Calculated properties

super-tetragonal BFO (uniaxial [100] strain of +1.5%) was studied in rev-vdW-DF2, where its cell volume per atom equals 13 Å3/atom. In the lab, unstrained BiFeO3 (R3c) shows a volume of 12.48 Å³/atom (diffraction). Within PET-OMat-S (machine-learned potential), PbSnZnSe$_{3}$ [P3m1] (remark: without LO-TO splitting) is found to have a highest Γ-point phonon frequency of 206 1/cm. Within LDA (VWN), Co$_{2}$PtPd [P4/mmm] (opposite spins on successive (100) layers) is found to have a density of states within about 0.4 eV of the Fermi energy of 1.706 states/eV per atom and a largest local magnetic moment (spin contribution) of 1.709 Bohr magnetons. Within r2SCAN, CrMn3Ni2 [Amm2] (+2.4% biaxial strain in the (001) plane, other dimensions held) is found to have an average nearest-neighbor distance of 2.456 Å, a shortest center-to-vertex distance in the Mn coordination polyhedron of 2.432 Å and a maximum distance from Mn to its first-shell neighbors of 2.546 Å. Mg2Hg2S3Te [R3m] was studied in PET-MAD-S 1.6 (machine-learned potential), where its cell volume per atom equals 27 Å3/atom. Within MACE-MPA-0+D3(BJ) (machine-learned potential), Bi$_{2}$Sb$_{4}$SeTe$_{8}$ [Cm] is found to have a cell volume per atom of 32 Å3/atom. Within PET-OMat-S (machine-learned potential), Na$_{3}$ScCl$_{6}$ [R3] is found to have a polycrystalline shear modulus in the Voigt-Reuss-Hill approximation of 9.12 GPa, a polycrystalline Young's modulus (Hill) of 23.97 GPa, an elastic stiffness constant C$_{11}$ of 34.86 GPa, an elastic stiffness constant C$_{12}$ of 16.72 GPa, an elastic stiffness constant C$_{13}$ of 15.04 GPa and an elastic stiffness constant C$_{33}$ of 31.34 GPa. AlSBr [R3m] was studied in r2SCAN+D3(BJ), where its enthalpy of formation equals -1.4 eV atom⁻¹. Within PBEsol, Mo$_{2}$V$_{2}$FeCoGa$_{2}$ [P$\bar{4}$m2] (same cell size and shape as Mo$_{2}$Mn$_{2}$FeCoGa$_{2}$) is found to have a computed bandgap energy of 0.0 eV. C$_{22}$H$_{12}$S$_{2}$ [P1] was studied in HSE06+D3(BJ), where its effective mass of electrons equals 1.69 mₑ. Within HSE06, CsZnIrCl$_{6}$ [P312] (remark: doubtful: it includes the strain energy of another functional's geometry) is found to have an enthalpy of formation of -1.2 eV atom⁻¹. Within rVV10, GeSnSSe [Pmm2] is found to have an effective mass of electrons of 0.24 mₑ.